DFT results

Q: What does SevenNet-0 (machine-learned potential) give for YZrSb (I4/mmm)?
A: The volume is 26 Å³ per atom.

Q: What does r2SCAN+D4 give for Ga3Al2N2As3 (R3m) (on the lattice of Ga3Al2N2P3)?
A: The electronic DOS in a window of about ±0.2 eV centered on the Fermi energy is 0.081 states/eV per atom.

Q: What does SevenNet-0 (machine-learned potential) give for Ga2La4O (I4/mmm)?
A: The formation energy per atom is -1.2 eV per atom.

Task: estimate the r2SCAN result for Ni2V3 (I4/mmm).
Answer: length of lattice vector a 2.501 Å, c lattice constant 19.07 Å, ρ 7.526 g cm⁻³, mean distance to the closest neighbouring atom 2.501 Å, shortest center-to-vertex distance in the Ni coordination polyhedron 2.501 Å and d_max from Ni to its first coordination shell 2.580 Å

Q: What does PET-OMat-S (machine-learned potential) give for Bi2O2S (P-3m1) (+2% biaxial strain in the (0001) plane, other dimensions held)?
A: The E_strained − E_unstrained is 9.087 meV/atom and the mean biaxial stress (tension positive) is 3.729 GPa.

Task: estimate the r2SCAN result for ZnCuAuTa (F-43m) (on the lattice of HfAuCuZn).
Answer: mean distance to the closest neighbouring atom 2.750 Å and average of the 8 shortest interatomic distances from the Ta site 2.750 Å

Q: What does PBEsol give for In5NP3As (Imm2) (-2% uniaxial strain along [100])?
A: The computed energy band gap is 0.0 eV.

Task: estimate the r2SCAN+rVV10 result for NaScCuAgCl6 (R3).
Answer: formation energy per atom -1.7 eV per atom

Task: estimate the SevenNet-l3i5 (machine-learned potential) result for Sn4Se2STe (Cmmm).
Answer: formation energy per atom -0.4 eV per atom

Q: What does MACE-MPA-0 (machine-learned potential) give for BaY2Se3 (P-3m1)?
A: The formation energy per atom is -1.9 eV per atom.

Task: estimate the r2SCAN result for InSc3N4 (I4/mmm) (at 1.5 GPa).
Answer: length of lattice vector a 4.536 Å, c lattice constant 9.101 Å, ρ 5.421 g cm⁻³, mean distance to the closest neighbouring atom 2.242 Å, shortest center-to-vertex distance in the N coordination polyhedron 2.198 Å and d_max from N to its first coordination shell 2.352 Å

Q: What does r2SCAN give for AgIn5Se8 (P-42m)?
A: The computed direct band gap is 0.783 eV.
Measurements on AgIn5Se8 (P-42m) find a band gap of 1.1 eV (polycrystal, UV-vis absorption edge).

Task: estimate the LDA result for HfS3 (P21/m) (+5.4% shear strain between [100] and [010]).
Answer: E_strained − E_unstrained 6.293 meV/atom and tangential stress 1.966 GPa

Q: What does r2SCAN give for pyrochlore Ta2Cd2O7?
A: The length of lattice vector a is 10.39 Å, the ρ is 8.273 g cm⁻³ and the mean distance to the closest neighbouring atom is 2.045 Å.
Experiment gives Ta2Cd2O7 (Fd-3m) a = 10.376 Å (cubic, romeite type).

Task: estimate the HSE06 result for SrZrP2O8 (C2/m).
Answer: computed energy band gap 5.9 eV

Task: estimate the PBEsol result for Ba6Se3TeS2 (C2/m) (-3% biaxial strain in the (001) plane, other dimensions held).
Answer: E_strained − E_unstrained 21.34 meV/atom and mean biaxial stress (tension positive) -3.514 GPa

Q: What does PBEsol give for Y3C (R-3m)?
A: The volume is 25 Å³ per atom.

Task: estimate the AM05 result for AlIn4AsSb4 (R3m).
Answer: computed energy band gap 0.0 eV

Q: What does vdW-DF-cx give for AlZnCa (P4/nmm)?
A: The lowest zone-centre optic mode frequency (negative when imaginary) is 80.88 cm⁻¹.

Task: estimate the HSE06 result for Zn2STe (P3m1) (+2.4% biaxial strain in the (11-20) plane) (remark: without LO-TO splitting).
Answer: highest phonon wavenumber at q = 0 (without LO–TO splitting) 314 cm⁻¹

Task: estimate the optB88-vdW result for In6Sc4MgCa (C2/m).
Answer: electronic DOS in a window of about ±0.4 eV centered on the Fermi energy 0.722 states/eV per atom

Q: What does MS-B86bl give for HfTiIr4Zn2 (P4/mmm)?
A: The formation energy per atom is -0.7 eV per atom.

Q: What does r2SCAN give for ScY3O6 (R-3)?
A: The length of lattice vector a is 9.444 Å, the c lattice constant is 10.96 Å, the ρ is 4.800 g cm⁻³ and the mean distance to the closest neighbouring atom is 2.151 Å.

Q: What does rev-vdW-DF2 give for Sb3GaN2As2 (Cmm2)?
A: The electronic DOS in a window of about ±0.2 eV centered on the Fermi energy is 0.270 states/eV per atom.